* cubic perovskite TaKO<sub>3</sub>: HSE calculated E<sub>g</sub>^dir 4.24 eV, calculated SOC-corrected band gap 3.45 eV, crystallographic density D<sub>x</sub> 7.03 g cm⁻³, decomposition energy (negative if stable) -65 meV atom⁻¹ [experimental value: smallest direct gap 4.15 eV (295 K, spectroscopic ellipsometry), band gap 3.6 eV (perovskite), density 7.015 g/cm³ (cubic, single crystal)]
* Li6YScO6 (space group R3): HSE calculated E<sub>g</sub>^dir 6.66 eV
* Mg2(SO4)(TeO3) (space group P1): HSE calculated E<sub>g</sub>^dir 6.11 eV
* CH<sub>3</sub>SCl<sub>5</sub> (space group P-1): r²SCAN+D4 calculated E<sub>g</sub>^dir 3.16 eV
* Sr2ZrTiO6 (space group I4/m): r²SCANh calculated E<sub>g</sub>^dir 4.02 eV, crystallographic density D<sub>x</sub> 5.32 g cm⁻³, decomposition energy (negative if stable) 14 meV atom⁻¹
* K<sub>3</sub>LiNiCl<sub>6</sub> (potassium lithium nickel chloride) (space group R-3m): r²SCAN+U+rVV10 calculated E<sub>g</sub>^dir 3.44 eV
* AgCo<sub>3</sub>CrS<sub>5</sub> (silver cobalt chromium sulfide) (space group R3m): r²SCAN calculated E<sub>g</sub>^dir 0.82 eV
* RhI<sub>3</sub> (rhodium iodide) (space group C2/m), NSP calculation: r²SCAN+rVV10 calculated E<sub>g</sub>^dir 1.26 eV [experimental value: RhI3 (C2/m): optical gap 1.2 eV (powder)]